First-principles data

hexagonal close-packed Ag, +1% biaxial strain parallel to (0001), zero out-of-plane strain by DFT-r2SCAN (remark: without LO-TO splitting) -> maximum zone-center phonon frequency (no LO-TO splitting) 160 1/cm
PW (I4<sub>1</sub>md) by DFT-PBEsol (remark: without LO-TO splitting) -> maximum zone-center phonon frequency (no LO-TO splitting) 449 1/cm
TiMo5Pt2 (P-4m2) by PET-OMat-S (machine-learned potential) (remark: without LO-TO splitting) -> maximum zone-center phonon frequency (no LO-TO splitting) 312 1/cm
hexagonal La<sub>2</sub>O<sub>3</sub> (P-3m1), P = 10 GPa by DFT-PBEsol (remark: without LO-TO splitting) -> maximum zone-center phonon frequency (no LO-TO splitting) 466 1/cm; vs lab value: La2O3 (P-3m1) at ambient pressure: highest zone-centre phonon 408 cm⁻¹ (single crystal, Raman spectroscopy)
RbLiS (P4/nmm) by DFT-PBEsol (remark: without LO-TO splitting) -> maximum zone-center phonon frequency (no LO-TO splitting) 392 1/cm
MoN<sub>2</sub>Nb (P6<sub>3</sub>/mmc) by DFT-PBEsol (remark: without LO-TO splitting) -> maximum zone-center phonon frequency (no LO-TO splitting) 624 1/cm
Li2PtAl (F-43m) by DFT-PBEsol (remark: without LO-TO splitting) -> maximum zone-center phonon frequency (no LO-TO splitting) 447 1/cm
WIr2Ti (P4/mmm) by DFT-PBEsol (remark: without LO-TO splitting) -> maximum zone-center phonon frequency (no LO-TO splitting) 267 1/cm
CHfSiZr (P4/mmm) by DFT-r2SCAN (remark: without LO-TO splitting) -> maximum zone-center phonon frequency (no LO-TO splitting) 467 1/cm
Ga2AlP2As (Cm) by PET-OMat-S+D3(BJ) (machine-learned potential) (remark: without LO-TO splitting) -> maximum zone-center phonon frequency (no LO-TO splitting) 438 1/cm
MoCu (P4/mmm) by DFT-PBEsol (remark: without LO-TO splitting) -> maximum zone-center phonon frequency (no LO-TO splitting) 258 1/cm
In2AlAs3 (Imm2) by DFT-PBEsol (remark: without LO-TO splitting) -> maximum zone-center phonon frequency (no LO-TO splitting) 338 1/cm
CPbSc<sub>3</sub> (Pm-3m) by DFT (LDA) (remark: without LO-TO splitting) -> maximum zone-center phonon frequency (no LO-TO splitting) 514 1/cm
wurtzite MgO (P6<sub>3</sub>mc) by DFT-PBEsol (remark: doubtful; without LO-TO splitting) -> maximum zone-center phonon frequency (no LO-TO splitting) 526 1/cm; vs lab value: MgO (rocksalt, Fm-3m): highest zone-centre phonon 396 cm⁻¹ (single crystal, 300 K, infrared spectroscopic ellipsometry)
AsCMoTa (P3m1) by DFT-PBEsol (remark: without LO-TO splitting) -> maximum zone-center phonon frequency (no LO-TO splitting) 558 1/cm
ScGaN2 (P-4m2) by DFT-PBEsol (remark: without LO-TO splitting) -> maximum zone-center phonon frequency (no LO-TO splitting) 642 1/cm
zinc-blende AsGa, ε_[001] = -1.5%, uniaxial by DFT-PBEsol (remark: without LO-TO splitting) -> maximum zone-center phonon frequency (no LO-TO splitting) 270 1/cm; vs lab value: unstrained AsGa (F-43m): highest zone-centre phonon 268.2 cm⁻¹ (far-infrared ellipsometry)
antifluorite Na<sub>2</sub>Te, P = 6 GPa by DFT-PBEsol (remark: without LO-TO splitting) -> maximum zone-center phonon frequency (no LO-TO splitting) 209 1/cm
L12 ZrIr3 (Pm-3m) by DFT-PBEsol (remark: without LO-TO splitting) -> maximum zone-center phonon frequency (no LO-TO splitting) 213 1/cm
PTa (P-6m2) by DFT-PBEsol (remark: without LO-TO splitting) -> maximum zone-center phonon frequency (no LO-TO splitting) 367 1/cm; vs lab value: PTa (I41md): highest zone-centre phonon 411 cm⁻¹ (single crystal, Raman at room temperature)
cubic CdF<sub>2</sub> by DFT-PBEsol (remark: without LO-TO splitting) -> maximum zone-center phonon frequency (no LO-TO splitting) 303 1/cm; vs lab value: highest zone-centre phonon 315 cm⁻¹ (300 K, Raman scattering)
B20 CoSi (P2<sub>1</sub>3) by DFT-PBEsol (remark: without LO-TO splitting) -> maximum zone-center phonon frequency (no LO-TO splitting) 441 1/cm; vs lab value: highest zone-centre phonon 420 cm⁻¹ (single crystal, infrared reflectivity)
Al<sub>2</sub>CuRh (P4/mmm) by PET-OMAD-S (machine-learned potential) (remark: without LO-TO splitting) -> maximum zone-center phonon frequency (no LO-TO splitting) 364 1/cm
NbIrCo2 (P4/mmm) by DFT-PBE (remark: without LO-TO splitting) -> maximum zone-center phonon frequency (no LO-TO splitting) 230 1/cm